r²SCAN with spin-orbit coupling, self-consistent gives MnPTe3 (space group R-3) a MCA constant K from self-consistent r2SCAN calculations of -1.51 MJ/m³ and an E_MCA per magnetic atom (self-consistent r2SCAN+SOC) of -1.364 meV.
r2SCAN gives Sr2CoO3F (space group #65) a crystallographic density Dx of 5.32 g/cm³, an energy relative to the most stable decomposition products of 54 meV/atom and a cohesive energy (E_coh) of 5.18 eV per atom.
r2SCAN predicts that Li2PdF5 (space group #15) has a max. atomic moment of 0.60 Bohr magnetons, a magnetisation μ0M of 0.00 T and an E(lowest non-FM order) − E(FM) of -23 meV per magnetic atom.
r2SCAN predicts that MgIn2F4 (space group #139) has an atomic volume of 16.5 Å3/atom.
optB86b-vdW gives Hg3Te2Br2 (space group R32) an atomic volume of 32.9 Å3/atom. In the lab, Hg3Te2Br2 (I213) shows a volume of 31.01 Å³/atom (diffraction).
r²SCAN+U predicts that FeSbOF6 (space group Imma) has a calculated electronic band gap of 2.60 eV.
r2SCAN predicts that YReSi (space group #189) has a crystallographic density Dx of 9.29 g/cm³, a cohesive energy (E_coh) of 5.85 eV per atom and a Fermi-level density of states of 0.89 per eV per atom.
r²SCAN+rVV10 predicts that NdSnSb3 (space group #12) has a crystallographic density Dx of 7.21 g/cm³, an energy relative to the most stable decomposition products of 38 meV/atom and a Fermi-level density of states of 0.30 per eV per atom.
r²SCAN+rVV10 gives SrPb2WO6 (space group #146) a crystallographic density Dx of 8.64 g/cm³, an energy relative to the most stable decomposition products of 79 meV/atom and a cohesive energy (E_coh) of 5.52 eV per atom.
HSE06 predicts that Ba2CuAuO2 (space group #166) has a calculated electronic band gap of 2.46 eV.
r²SCAN+rVV10 predicts that K3O(N3) (space group P21/c) has a heat of formation of -0.63 eV per atom.
r2SCAN predicts that BaCaSn (space group #139) has a net spin moment of 0.00 Bohr magnetons per atom.
r2SCAN predicts that Th2AuAl3 (space group #191) has a shear modulus G of 45 GPa and a Young's modulus (Y) of 116 GPa.
HSE06 gives Li2HfBr6 (space group #162) a calculated direct band gap of 4.45 eV.
PBE predicts that LaMgZn (space group #189) has a shear modulus G of 21 GPa and a Young's modulus (Y) of 53 GPa.
r2SCAN predicts that LaHSe (space group #194) has a calculated electronic band gap of 2.54 eV.
HSE06 gives Ca2LaF7 (space group I4/mmm) a net spin moment of 0.00 Bohr magnetons per atom.
HSEsol gives Na2PtS3 (space group C2/m) a net spin moment of 0.00 Bohr magnetons per atom.
HSEsol gives NaAcS2 (space group #166) a net spin moment of 0.00 Bohr magnetons per atom.
HSE06 predicts that Li6NBr3 (space group #225) has a calculated electronic band gap of 3.42 eV.
PBEsol predicts that Cr2(CN2)3 (space group R-3c) (compare: mixture) has a PBEsol equilibrium volume of 10.85 Å3/atom, a PBEsol formation energy of -0.101 eV per atom and a largest magnetic moment on any atom in GGA-PBEsol of 2.36 Bohr magnetons.
r²SCAN+U+rVV10 predicts that La2NiReO6 (space group #148) has an atomic volume of 12.4 Å3/atom.
PBE gives ScCo2 (space group #194) a net spin moment of 0.58 Bohr magnetons per atom.
PBE predicts that d-type potassium trifluorocuprate(II) has a net spin moment of 0.00 Bohr magnetons per atom.